First-principles data

Task: estimate the AM05 result for cubic ordered Mg0.25Zn0.75O (P-43m).
Answer: volume 12 Å^3/atom

Task: estimate the r2SCAN result for BaCuO4 (P-1).
Answer: lowest zone-center optical phonon frequency (negative if imaginary) 81.10 cm-1

Task: estimate the MS1 result for Ba4SnSiS8 (Pm).
Answer: volume 29 Å^3/atom

Q: What does PBEsol+U give for monoclinic ZnIn2SeS3 (Cm)?
A: The calculated band gap is 1.2 eV.

Task: estimate the HSE06 result for cubic PbTiF6 (Fm-3m) (at the lattice parameters of CaTiF6).
Answer: mean NN distance 1.885 angstrom and average nearest-neighbor distance at the 6-coordinate Pb site 2.302 angstrom

Task: estimate the SCAN result for VRuGe (P-6m2) (on the lattice of NbRuGe).
Answer: density of states within about 0.2 eV of the Fermi energy 0.714 states/eV per atom and Fermi velocity averaged over the Fermi surface 4.017 10⁵ m/s

Q: What does BLYP give for trigonal SrCoO6I (P312)?
A: The volume is 15 Å^3/atom.

Task: estimate the LDA result for tetragonal CsRb3Mg4Bi4 (I4mm) (remark: doubtful: it includes the strain energy of another functional's geometry).
Answer: formation energy referenced to the P4/nmm phases of CsMgBi and RbMgBi 2.211 meV per atom

Task: estimate the PBEsol result for hexagonal zirconium carbide (P6/mmm) (at the lattice parameters of ZrO) (remark: without LO-TO splitting).
Answer: top zone-centre optical mode 785 cm-1

Task: estimate the HISS result for hexagonal Ti6TaAlC4 (P-6m2).
Answer: density of states within about 0.4 eV of the Fermi energy 0.355 states/eV per atom

Task: estimate the HSE06 result for In7NP6 (I-4m2).
Answer: volume 24 Å^3/atom

Task: estimate the HSEsol+SOC result for tetragonal Sr2Cu2InSi (P4mm).
Answer: density of states within about 0.2 eV of the Fermi energy 0.349 states/eV per atom

Q: What does r2SCAN give for cubic Ni4Mg3In5 (P-43m)?
A: The mass density is 6.382 g/cc, the mean NN distance is 2.643 angstrom, the unit-cell parameter a is 6.122 angstrom and the average nearest-neighbor distance at the 8-coordinate Ni site is 2.651 angstrom.

Task: estimate the DD-RSH-CAM result for chalcopyrite zinc silicon arsenide (I-42d) (at a pressure of 0.5 GPa).
Answer: calculated lowest direct band-gap energy E_dir 1.772 eV
Experiment gives ZnSiAs2 (chalcopyrite, I-42d) at ambient pressure a smallest direct gap of 2.13 eV (300 K, A transition, pseudodirect material).

Q: What does MS1 give for Ca2PdAuP2 (P-6m2)?
A: The density of states within about 0.2 eV of the Fermi energy is 0.164 states/eV per atom.

Task: estimate the PBEsol result for rhombohedral magnesium nitride (R-3c) (at a pressure of 16 GPa).
Answer: lowest zone-center optical phonon frequency (negative if imaginary) 236.6 cm-1, isotropic average of the lattice thermal conductivity tensor at 300 K 22.87 W/(m·K), lattice thermal conductivity perpendicular to the c axis at 300 K 22.35 W/(m·K), c-axis phonon thermal conductivity κph at T = 300 K 23.91 W/(m·K) and orientation-averaged phonon thermal conductivity at 300 K for isotopically pure material 23.93 W/(m·K)

Task: estimate the LDA result for cubic La4Se3O (Pm-3m).
Answer: density of states within about 0.4 eV of the Fermi energy 0.528 states/eV per atom, modulus of rigidity (Hill average) 44.46 GPa, Hill Young's modulus EH 114.6 GPa, highest Γ-point phonon frequency of the simulation cell 224.0 cm-1, isotropic Poisson ratio (VRH) 0.288 and longitudinal sound velocity vl (polycrystalline) 4.682 km s⁻¹

Q: What does LDA give for tetragonal ZnHfN2 (I-42d)?
A: The calculated band gap is 2.0 eV.

Task: estimate the r2SCAN result for orthorhombic SnPbGe4 (Imm2).
Answer: formation energy 0.1 eV per atom

Task: estimate the optB88-vdW result for BaBe2As2 (I4/mmm).
Answer: calculated band gap 0.2 eV

Task: estimate the PBEsol result for hexagonal CaCuGe (P-6m2) (at the lattice parameters of SrCuGe) (remark: doubtful: two programs disagree under PBEsol).
Answer: c-axis resistivity–mean free path product 23.85 10⁻¹⁶ Ω m²

Q: What does r2SCAN give for hexagonal potassium aluminate (P63/mmc)?
A: The volume is 11 Å^3/atom.
Experimentally, KAlO2 (Pbca) has a volume of 14.35 Å³/atom (diffraction).

Q: What does vdW-DF3-opt2 give for trigonal TaMo2Si2C5 (P3m1)?
A: The volume is 12 Å^3/atom.

Q: What does PBEsol give for trigonal NbPd2P2 (P-3m1)?
A: The calculated band gap is 0.0 eV.

Q: What does r2SCAN+D3(BJ)-ATM give for triclinic SiGe5O12 (P1)?
A: The average electronic part of the relative permittivity is 2.855 and the long-wavelength refractive index n∞ averaged over polarisation directions is 1.690.

Task: estimate the HSE06 result for rhombohedral K2PbGeBr6 (R3) (at a pressure of 1.5 GPa).
Answer: calculated band gap 2.3 eV

Task: estimate the PBEsol result for orthorhombic Ce2FeCo3P4 (C222).
Answer: volume 14 Å^3/atom

Q: What does PBEsol give for SrEuAu2P2 (Imm2) (on the lattice of SrCaAu2P2)?
A: The net spin moment is 1.2 μB per atom.

Q: What does r2SCAN give for orthorhombic TiW3 (Immm) (at the lattice parameters of TiCr3)?
A: The lowest zone-center optical phonon frequency (negative if imaginary) is 188.7 cm-1.

Task: estimate the SevenNet-0 (machine-learned potential) result for Au2B (P63/mmc) (remark: doubtful: it relaxed to a cell whose proportions differ from the given one's by over 8%; without LO-TO splitting).
Answer: top zone-centre optical mode 333 cm-1

Q: What does PBEsol give for Ca4GaP (P4/mmm) (remark: doubtful)?
A: The intrinsic resistivity at 300 K is 105 uOhm cm.

Q: What does HSE06 give for hexagonal KNbTe2 (P-6m2)?
A: The calculated lowest direct band-gap energy E_dir is 0.942 eV.